Calculations on RbMg4Sb3 (P4/mmm, #123) with HSE06 hybrid DFT yield a calculated minimum vertical gap between the valence and conduction bands of 1.58 eV, a calculated electronic band gap E_g with SOC included of 1.18 eV and a calculated E_g^dir (with SOC) of 1.41 eV. With HSE06 hybrid DFT, we obtain for NaInGe2Cl8 (P-1, #2) a calculated minimum vertical gap between the valence and conduction bands of 3.79 eV and a calculated electronic band gap E_g with SOC included of 3.75 eV. Calculations on KGaCl3 (P21/c) with HSE06 hybrid DFT yield a calculated minimum vertical gap between the valence and conduction bands of 5.33 eV and a calculated electronic band gap E_g with SOC included of 5.26 eV. With HSE06 hybrid DFT, we obtain for Sc2GeO5 (C2/c, #15) a calculated minimum vertical gap between the valence and conduction bands of 6.11 eV and a calculated electronic band gap E_g with SOC included of 6.11 eV. Calculations on RbKSiTeS2 (C2/m) with r²SCAN+rVV10 yield a calculated minimum vertical gap between the valence and conduction bands of 2.50 eV and a calculated electronic band gap E_g with SOC included of 2.38 eV. With HSE06 hybrid DFT, we obtain for NiCo3(PO4)4 (Pm, #6) a calculated minimum vertical gap between the valence and conduction bands of 1.69 eV. Calculations on NaLiAg2I4 (I-4, #82) with HSE06 hybrid DFT yield a calculated minimum vertical gap between the valence and conduction bands of 3.65 eV, a calculated electronic band gap E_g with SOC included of 3.36 eV and a calculated E_g^dir (with SOC) of 3.36 eV. Calculations on LaMnInTe3 (Cmcm, #63) with HSE06 hybrid DFT yield a calculated minimum vertical gap between the valence and conduction bands of 1.54 eV and a calculated electronic band gap E_g with SOC included of 1.42 eV. With HSE06 hybrid DFT, we obtain for CuScOS (P4/nmm) a calculated minimum vertical gap between the valence and conduction bands of 2.66 eV and a calculated electronic band gap E_g with SOC included of 2.65 eV. Calculations on Ba2CrSnO6 (I4/mmm, #139) with HSE06 hybrid DFT yield a calculated minimum vertical gap between the valence and conduction bands of 2.19 eV and a calculated electronic band gap E_g with SOC included of 2.15 eV. With HSE06 hybrid DFT, we obtain for K2NiF4 (I4/mmm) a calculated minimum vertical gap between the valence and conduction bands of 6.37 eV. Calculations on Ag2HgSnTeS3 (Cm) with GW (G0W0 from HSE06) yield a calculated minimum vertical gap between the valence and conduction bands of 0.92 eV, a quasiparticle weight at the valence band maximum of 0.76, a quasiparticle weight at the conduction band minimum of 0.79, a calculated electronic band gap E_g with SOC included of 0.94 eV and a calculated E_g^dir (with SOC) of 0.94 eV. With r2SCAN meta-GGA, we obtain for SrAs2O6 (C2/c, #15) a calculated minimum vertical gap between the valence and conduction bands of 3.69 eV. With r2SCAN meta-GGA, we obtain for CaPdVO5 (P-1, #2) a calculated minimum vertical gap between the valence and conduction bands of 0.35 eV. Calculations on Rb2ReF6 (P-3m1, #164) with HSE06 hybrid DFT yield a calculated minimum vertical gap between the valence and conduction bands of 4.18 eV. Calculations on Al(OH)2Cl·2H2O (C2/c) with GW (G0W0 from r²SCAN) yield a calculated minimum vertical gap between the valence and conduction bands of 9.11 eV, a quasiparticle weight at the valence band maximum of 0.82 and a quasiparticle weight at the conduction band minimum of 0.88. Calculations on PbGa2O5 (Cmcm, #63) with HSE06 hybrid DFT yield a calculated minimum vertical gap between the valence and conduction bands of 2.44 eV, a calculated electronic band gap E_g with SOC included of 2.20 eV and a calculated E_g^dir (with SOC) of 2.45 eV. Calculations on NaCo(SO4)2 (C2/m, #12) with HSE06 hybrid DFT yield a calculated minimum vertical gap between the valence and conduction bands of 2.28 eV. Calculations on C10H8ClN3O4 (P-1, #2) with HSE06 hybrid DFT yield a calculated minimum vertical gap between the valence and conduction bands of 2.63 eV and a calculated electronic band gap E_g with SOC included of 2.62 eV. Calculations on CaZnF5 (C2/c, #15) with HSE06 hybrid DFT yield a calculated minimum vertical gap between the valence and conduction bands of 1.09 eV. With HSE06 hybrid DFT, we obtain for Zn2PdF6 (P-31m, #162) a calculated minimum vertical gap between the valence and conduction bands of 4.23 eV. Calculations on Cu3TeS3F (R3m, #160) with HSE06 hybrid DFT yield a calculated minimum vertical gap between the valence and conduction bands of 1.81 eV, a calculated electronic band gap E_g with SOC included of 1.36 eV and a calculated E_g^dir (with SOC) of 1.68 eV. Calculations on Rb2KCdF5 (Immm, #71) with HSE06 hybrid DFT yield a calculated minimum vertical gap between the valence and conduction bands of 6.27 eV and a calculated electronic band gap E_g with SOC included of 6.00 eV. Calculations on NpNbO4 (C2/c, #15) with HSE06 hybrid DFT yield a calculated minimum vertical gap between the valence and conduction bands of 1.76 eV. With GW (G0W0 from r²SCAN), we obtain for MgTe (F-43m) a calculated minimum vertical gap between the valence and conduction bands of 4.18 eV, a quasiparticle weight at the valence band maximum of 0.79, a quasiparticle weight at the conduction band minimum of 0.81, a calculated electronic band gap E_g with SOC included of 3.93 eV and a calculated E_g^dir (with SOC) of 3.93 eV. Measurements on it find a band gap of 3.6 eV and a band gap of 3.5 eV (quoted in the Experimental column of Table 1). With HSE06 hybrid DFT, we obtain for layered perovskite BaLa2In2O7 a calculated minimum vertical gap between the valence and conduction bands of 4.09 eV and a calculated electronic band gap E_g with SOC included of 4.09 eV. With HSE06 hybrid DFT, we obtain for CuVS2 (P6_3/mmc, #194) a calculated minimum vertical gap between the valence and conduction bands of 0.61 eV. With HSE06 hybrid DFT, we obtain for Tb2HfS5 (Pnma) (remark: 4f levels left out) a calculated minimum vertical gap between the valence and conduction bands of 1.96 eV, a calculated electronic band gap E_g with SOC included of 1.92 eV and a calculated E_g^dir (with SOC) of 1.92 eV. With HSE06 hybrid DFT, we obtain for wolframite-type MgMoO4 (P2/c, #13) a calculated minimum vertical gap between the valence and conduction bands of 3.95 eV and a calculated electronic band gap E_g with SOC included of 3.95 eV. Experiment gives MgMoO4 (C2/m) a band gap of 4.97 eV (single crystal, optical absorption edge) and an optical gap of 4.97 eV (the energy at which the edge's Urbach tails converge, from 100 to 500 K, by optical absorption, on a single crystal). With HSE06 hybrid DFT, we obtain for Li6CuCl8 (I4/mmm, #139) a calculated minimum vertical gap between the valence and conduction bands of 2.34 eV. With HSE06 hybrid DFT, we obtain for Na2Y(CO3)2(OH) (C2/c) a calculated minimum vertical gap between the valence and conduction bands of 6.79 eV and a calculated electronic band gap E_g with SOC included of 6.73 eV. With HSE06 hybrid DFT, we obtain for C5H6ClN3 (P21/c) a calculated minimum vertical gap between the valence and conduction bands of 4.46 eV and a calculated electronic band gap E_g with SOC included of 4.27 eV.